silver iodide(001) (P4/nmm, No. 129) by r2SCAN+rVV10 -> ionization potential 5.1 eV
YNi₄Ge (P-6m2, No. 187) by r²SCAN -> volume 14 Å³ per atom
VSbO₂F₆ (Amm2, No. 38) by r2SCAN+rVV10 -> net moment 0.0 μB per atom
B₁₅PN₁₆ (R3m, No. 160) by HSE06+D3 -> calculated band gap 3.9 eV
3C-silicon carbide (F-43m, No. 216) by r2SCAN+rVV10 -> volume 10 Å³ per atom [lab value: volume 10.35 Å³/atom (diffraction)]
KHf₂GeTe₂ (P6₃/mmc, No. 194), face: (0 0 1) by r2SCAN+rVV10 -> mean surface energy of the equilibrium shape 0.75 J/m², share of the equilibrium shape on its main form of face 48 %, flatness of the equilibrium shape 1.34, elongation of the equilibrium shape 1, sphericity of the equilibrium shape 0.90, formation energy of a 5 nm particle -0.827 eV per atom
HgZn₃S₄ (P-43m, No. 215) by r2SCAN+rVV10 -> shear modulus 27 GPa, Young's modulus 72 GPa
AgMgAlTe₃ (C222₁, No. 20) by HSE06 -> calculated band gap 2.4 eV
lutetium scandate (P-1, No. 2) by HSE06 -> calculated least direct gap 6.16 eV
TlSc3(BO3)4 (R32) by G0W0 with spin-orbit coupling -> calculated band gap 3.5 eV
TiTa₂C₃(010) (Immm, No. 71) by r²SCAN -> work function 3.5 eV
copper bismuth oxide (P4/ncc, No. 130) by r²SCAN -> density 8.58 g/cm³, energy above competing phases -25 meV/atom, cohesive energy 3.99 eV/atom [lab value: density 8.56 g/cm³]
NaLa₂Al₃Hf₂O₁₂ (I4₁/acd, No. 142) by an estimate of Ce³⁺'s light (r2SCAN+U ΔSCF and a learned potential's force constants) -> estimated Stokes shift of Ce³⁺ 0.29 eV, estimated width of each of Ce³⁺'s two emission bands at 300 K 230 meV
MgWN₂(10-1) (P2₁/m, No. 11) by r²SCAN -> work function 3.5 eV
Ge₃I₄Br₂ (Fdd2, No. 43), tellurium substituting for iodine by r2SCAN+rVV10, against HSE06's band edges -> defect's donor level, below the conduction-band bottom 2.39 eV, dopant acceptor level above the valence-band top 0.55 eV, defect's deepest level, from the nearer band edge 0.55 eV
Mg₆Sb₂Te₃ (I-4m2, No. 119) by r2SCAN+rVV10 -> density 3.71 g/cm³, energy above competing phases 12 meV/atom, cohesive energy 2.95 eV/atom